* Ca4NPTe [Cmcm]: r²SCAN+rVV10 mean atomic volume 23.9 Å^3/atom
* rhombohedral Cu3VSe3Te [R3m, rhombohedral]: LDA+U mean atomic volume 21.6 Å^3/atom
* orthorhombic La4Se3O4 [Amm2, orthorhombic]: DFT (LDA) mean atomic volume 20.0 Å^3/atom [experiment: volume 21.19 Å³/atom (diffraction)]
* tetragonal NbNi2Al [P4/mmm, tetragonal]: AM05 mean atomic volume 12.7 Å^3/atom